Crystal  Space group  Case  Theory  Remark  Result  experimental value
Ca3V5O12  Ia-3d  -  DFT-HSE06  -  calculated minimum vertical gap between the valence and conduction bands 1.91 eV  -
LiPdSb  P63/mmc  -  DFT-PBEsol  -  E_f -0.58 eV per atom  -
Hf5BN4(310)  I4/m  -  DFT-r2SCAN  -  workfunction 2.64 eV  -
minium (Pb3O4)  -  interstitial Na atom (Na(i))  a hydrogen-like model (on r2SCAN's band mass)  a hydrogen-like estimate  EC − ED 0.02 eV; depth ΔE of the deepest defect level from the closer of Ec and Ev 0.02 eV  -
Pb3SnTe4  P4/mmm  -  DFT-HSE06  -  calculated minimum vertical gap between the valence and conduction bands 0.65 eV; calculated band gap in the presence of spin-orbit coupling 0.00 eV  -
ordered BaHf0.25Ti0.75O3(310)  I4mm  -  r2SCAN+rVV10  from the mean of two faces 0.7 eV apart; a learned potential puts a cut that couldn't be used 0.15 J/m² lower; the crystal distorts in a learned potential  semilocal EA 3.07 eV; semi-local DFT ionization potential (IP) 5.59 eV  -
Pt6ZnIn  P4/mmm  (112) surface  DFT-r2SCAN  -  workfunction 5.05 eV  -
TaFePt2  I4/mmm  neutral Fe-site vacancy (V(Fe))  DFT-r2SCAN  -  change in total supercell magnetisation on introducing a vacancy -2.59 μB  -
Sc5Ge3  P63/mcm  -  DFT-PBEsol  -  modulus of rigidity 72 GPa; Young modulus 172 GPa  -
ZnNiSi2O6  C2/c  -  r2SCAN+rVV10  the magnetic order is undecided  magnetization M 0.20 μB per atom  -
Cu2HgSnTe2S2  P1  -  r2SCAN+rVV10  -  magnetization M 0.00 μB per atom  -
LiZn2GaS4  I-42m  -  r2SCAN+rVV10  -  incompressibility 66 GPa  -
YBiV2O8  I-4m2  -  DFT-HSE06  -  cell volume per atom 13.8 Å^3/atom  -
CuAlSeS  Cc  -  DFT-HSE06  -  calculated minimum vertical gap between the valence and conduction bands 2.68 eV; calculated band gap in the presence of spin-orbit coupling 2.67 eV; mass density 4.14 g/cm3; energy above the lowest-energy combination of other phases 6 meV per atom  -
BaPbSi2O6  P21  -  r2SCAN+rVV10  -  cell volume per atom 15.4 Å^3/atom  BaPbSi2O6 (Cmcm): volume 15.51 Å³/atom (296 K, diffraction)
ScPtAl(101)  Pnma  -  DFT-r2SCAN  -  surface energy γ 1.55 J/m2  -